{"formula": "PbSi11", "sg": "P3m1", "xc": "PBEsol", "a-axis length [Å]": 3.902, "c [Å]": 19.36, "D_calc [g/cm³]": 3.357, "mean distance to the closest neighbouring atom [Å]": 2.369}
{"formula": "LiNbO3", "sg": "P21/c", "case": "+1% uniaxial strain along [010]", "xc": "PBEsol", "a-axis length [Å]": 6.156, "b-axis lattice constant [Å]": 8.269, "c [Å]": 9.395, "D_calc [g/cm³]": 4.106, "mean distance to the closest neighbouring atom [Å]": 1.904, "shortest Li–neighbor distance in the first coordination shell [Å]": 1.906, "lab value": "unstrained LiNbO3 (R3c): density 4.64 g/cm³ (298 K)"}
{"formula": "Sn2CGe", "sg": "R3m", "xc": "PBE", "a-axis length [Å]": 3.971, "c [Å]": 20.13, "D_calc [g/cm³]": 5.835, "mean distance to the closest neighbouring atom [Å]": 2.351, "shortest Ge–neighbor distance in the first coordination shell [Å]": 2.578, "maximum first-shell Ge–neighbour separation r_max [Å]": 2.688}
{"formula": "Ga8Se5S3", "sg": "P3m1", "xc": "r2SCAN+D3(BJ)", "a-axis length [Å]": 3.689, "c [Å]": 31.80, "D_calc [g/cm³]": 4.647, "mean distance to the closest neighbouring atom [Å]": 2.405}
{"formula": "PbCdTe2", "sg": "R-3m", "case": "under biaxial strain of +1.5% in the (0001) plane", "xc": "PBEsol", "a-axis length [Å]": 4.471, "c [Å]": 21.11, "D_calc [g/cm³]": 7.835, "mean distance to the closest neighbouring atom [Å]": 3.083, "shortest Cd–neighbor distance in the first coordination shell [Å]": 3.039, "maximum first-shell Cd–neighbour separation r_max [Å]": 3.039}
{"formula": "Hg2GaAlO4", "sg": "P2/m", "case": "at 7.5 GPa", "xc": "PBE", "a-axis length [Å]": 5.103, "b-axis lattice constant [Å]": 2.938, "c [Å]": 6.842, "D_calc [g/cm³]": 9.361, "mean distance to the closest neighbouring atom [Å]": 2.032, "avg. NN distance at the Hg site (2 neighbors) [Å]": 2.348}
{"formula": "AgIn", "sg": "P-6m2", "case": "[11-20] axis strained uniaxially by +0.75%", "xc": "PBE", "a-axis length [Å]": 3.246, "c [Å]": 4.679, "D_calc [g/cm³]": 8.616, "mean distance to the closest neighbouring atom [Å]": 2.997, "shortest Ag–neighbor distance in the first coordination shell [Å]": 2.997, "maximum first-shell Ag–neighbour separation r_max [Å]": 3.272}
{"formula": "α-silicon nitride", "case": "[1-100] axis strained uniaxially by -2%", "xc": "PBEsol", "a-axis length [Å]": 7.667, "c [Å]": 5.657, "D_calc [g/cm³]": 3.194, "mean distance to the closest neighbouring atom [Å]": 1.726, "shortest Si–neighbor distance in the first coordination shell [Å]": 1.718, "maximum first-shell Si–neighbour separation r_max [Å]": 1.751, "lab value": "unstrained Si3N4 (α, P31c): a = 7.748, c = 5.618 Å (298 K), density 3.2 g/cm³ (300 K)"}
{"formula": "SrAl2Si2", "sg": "P-3m1", "xc": "PBEsol", "a-axis length [Å]": 4.179, "c [Å]": 7.343, "D_calc [g/cm³]": 2.956, "mean distance to the closest neighbouring atom [Å]": 2.646, "lab value": "a = 4.19, c = 7.429 Å (trigonal CaAl2Si2-type, powder XRD)"}
{"formula": "Bi4AsTe4I", "sg": "C2/m", "case": "+2% biaxial strain in the (100) plane", "xc": "PBE+D3(BJ)", "a-axis length [Å]": 19.60, "b-axis lattice constant [Å]": 4.420, "c [Å]": 7.771, "D_calc [g/cm³]": 7.686, "mean distance to the closest neighbouring atom [Å]": 3.085, "shortest I–neighbor distance in the first coordination shell [Å]": 3.287}
{"formula": "ScTaMo2", "sg": "P2/m", "case": "under biaxial strain of -2% in the (001) plane", "xc": "PBE", "a-axis length [Å]": 2.781, "b-axis lattice constant [Å]": 4.390, "c [Å]": 5.683, "D_calc [g/cm³]": 10.10, "mean distance to the closest neighbouring atom [Å]": 2.739, "shortest Ta–neighbor distance in the first coordination shell [Å]": 2.725}
{"formula": "TbFe2RhGe2", "sg": "Cmmm", "xc": "PBE", "a-axis length [Å]": 5.177, "b-axis lattice constant [Å]": 9.610, "c [Å]": 3.800}